Calculated properties

Within DFT (PBE), ilmenite AgSbO3 (R-3) is found to have a lattice parameter along the a axis of 5.419 Å, a unit-cell edge length c of 16.98 Å, a calculated density of 6.405 g cm⁻³ and a nearest-neighbor distance averaged over all atoms of 2.100 Å. In the lab, it shows a = 5.327 Å (powder, X-ray diffraction).

Within PW91, HfTi₂NbN₄ (P2/m) (at 12 GPa) is found to have an average volume per atom of 10.1 Å^3/atom.

MgZn₂O₃ (P3̄m1) (+1.5% biaxial strain in the (0001) plane) was studied in GW (G0W0 from PBE), where its calculated minimum vertical band gap equals 3.284 eV. In experiments on MgZn2O3 (alloy, P63mc), the band gap is 3.99 eV (film, optical transmission).

CdZn₃O₄ (P4̄3m) was studied in DFT-LDA (remark: doubtful: the gap is so narrow that the bands may be inverted), where its hole effective mass (harmonic mean over directions) equals 0.178 m_e.

Hf2TiNbN4 (Pmn21) was studied in optB88-vdW, where its mean density of states in a window of roughly ±0.4 eV centred on EF equals 0.367 states/eV per atom.

Ti₅NbC₃N₃ (Cm) (-0.8% uniaxial strain along [100]) was studied in GFN1-xTB (tight binding), where its average volume per atom equals 9.0 Å^3/atom.

CdZnSn₂O₆ (R3) was studied in DFT (PBE), where its stiffness matrix element C33 equals 162.4 GPa, its stiffness matrix element C44 equals 20.42 GPa, its VRH Poisson's ratio equals 0.367, its polycrystalline longitudinal sound velocity equals 5.175 km/s, its polycrystalline transverse sound velocity equals 2.373 km/s and its Debye characteristic temperature from elastic data equals 340.9 K.

SnSiO₄ (P6₃mc) (on the lattice of GeSiO4) was studied in DFT (PBEsol) (remark: doubtful), where its hole effective mass (harmonic mean over directions) equals 3.175 m_e.

Li₅CoOF₅ (Cmmm) was studied in PBE+U, where its average volume per atom equals 8.8 Å^3/atom.

Within DFT (PBEsol), GaAlNP (P3m1) (-1% biaxial strain in the (0001) plane) is found to have a calculated band gap of 0.00 eV.

Within HSE06 hybrid DFT, rock-salt cesium bromide is found to have a calculated minimum vertical band gap of 5.497 eV. Experimentally, CsBr (CsCl type, Pm-3m) has a band gap of 7.3 eV (mostly low-temperature values).

Within DFT (PBE), Pb₂TeSe (P4/mmm) (remark: doubtful: the gap is so narrow that the bands may be crossed or inverted) is found to have a calculated minimum vertical band gap of 0.112 eV. Experimentally, PbSe0.5Te0.5 (alloy, Fm-3m) has a band gap of 0.3 eV (300 K, optical gap).

NiFe (P6̄m2) was studied in DFT (PBE), where its net spin moment equals 1.53 μB per atom. Experimentally, Fe0.5Ni0.5 (alloy, Fm-3m) has a saturation moment per atom of 1.65 μB (magnetisation).

Within DFT-LDA, HfZr₂TiO₈ (Pm) (+0.5% uniaxial strain along [001]) is found to have an average electron effective mass of 1.06 m_e.

Ge₂SeS (Pmc2₁) (+2.4% biaxial strain in the (001) plane) was studied in rev-vdW-DF2, where its lattice parameter along the a axis equals 3.879 Å, its b equals 4.453 Å, its unit-cell edge length c equals 10.71 Å, its calculated density equals 4.601 g cm⁻³, its nearest-neighbor distance averaged over all atoms equals 2.490 Å and its minimum first-shell distance around Ge equals 2.424 Å.

Within DFT (PBE), HfNb3Si4 (Pm) is found to have a mean density of states in a window of roughly ±0.2 eV centred on EF of 0.530 states/eV per atom.

Within DFT (PBEsol), ZrSi2 (Fddd) (+3% biaxial strain in the (001) plane, other dimensions held) is found to have a mean density of states in a window of roughly ±0.2 eV centred on EF of 0.351 states/eV per atom, a strain energy of 27.79 meV atom⁻¹ and a mean in-plane stress σ∥ (positive = tensile) of 8.401 GPa.

Within DFT (PBE), α-lithium antimonide is found to have a stiffness matrix element C33 of 73.42 GPa and a stiffness matrix element C44 of 15.89 GPa.

Within DFT (PBEsol), ScInN₂ (P4/mmm) (-0.5% uniaxial strain along [001]) is found to have an average volume per atom of 12.1 Å^3/atom.

Pt4GeSi3 (Cmc21) was studied in PET-OMAD-S (machine-learned potential), where its G_Hill equals 60.96 GPa, its Young's modulus E in the Hill approximation equals 164.3 GPa, its VRH Poisson's ratio equals 0.348, its polycrystalline longitudinal sound velocity equals 4.517 km/s, its polycrystalline transverse sound velocity equals 2.182 km/s and its Debye characteristic temperature from elastic data equals 294.8 K.

MgZn₂S₂Se (P3m1) was studied in GW (G0W0 from PBE), where its calculated minimum vertical band gap equals 2.583 eV.

Within HSE06@PBE, orthorhombic perovskite potassium niobium oxide (started as Amm2) is found to have a calculated band gap of 3.83 eV.

Within DFT-LDA, a free-standing 2D crystal of WReS₄ is found to have a mean density of states in a window of roughly ±0.2 eV centred on EF of 0.526 states/eV per atom.

Within PET-MAD-S 1.6 (machine-learned potential), 3C-silicon carbide (F4̄3m) (+3% uniaxial strain along [110]) is found to have a strain energy of 11.89 meV atom⁻¹ and a stress along the uniaxial loading direction (positive for tension) of 12.03 GPa.

HfZrGe₂O₈ (I4̄) was studied in r2SCAN meta-GGA (remark: doubtful), where its hole effective mass (harmonic mean over directions) equals 1.481 m_e.

Hg₄S₃Te (I4̄2m) (Fmm2 order) was studied in SevenNet-l3i5 (machine-learned potential), where its maximum phonon frequency at Γ (simulation cell) equals 243.8 cm⁻¹ and its E − E(P4̄m2 ordering) equals 2.407 meV atom⁻¹.

Sc2PbSnO6 (Pmm2) was studied in DFT (PBE), where its average volume per atom equals 16.9 Å^3/atom.

SnSi₄C₂Ge₃ (Cm) was studied in GFN1-xTB (tight binding), where its B0 equals 107 GPa.

Within DFT (PBE), SiGe (P3m1) is found to have a formation enthalpy of 0.03 eV per atom.

SrTiO3 (Imma) was studied in PW91, where its calculated minimum vertical band gap equals 1.894 eV. In experiments on SrTiO3 (cubic perovskite, Pm-3m), the smallest direct gap is 3.75 eV.

SrTiNi2Zn (Amm2) (+1% biaxial strain in the (001) plane) was studied in optB86b-vdW, where its mean density of states in a window of roughly ±0.2 eV centred on EF equals 0.901 states/eV per atom.

Within DFT (PBEsol), RbLiAu2 (P4/mmm) is found to have a lowest zone-center optical phonon frequency (negative if imaginary) of 49.34 cm⁻¹.